DFT results

Within r²SCAN+rVV10, orthorhombic Na₂CuP in Cmcm is found to have an atomic volume of 19 Å3/atom. When Na2CuP (Cmcm) is measured, the volume is 20.05 Å³/atom (diffraction). Within r²SCAN+U, tetragonal CuCoF₆ in I4/m is found to have an atomic volume of 13 Å3/atom.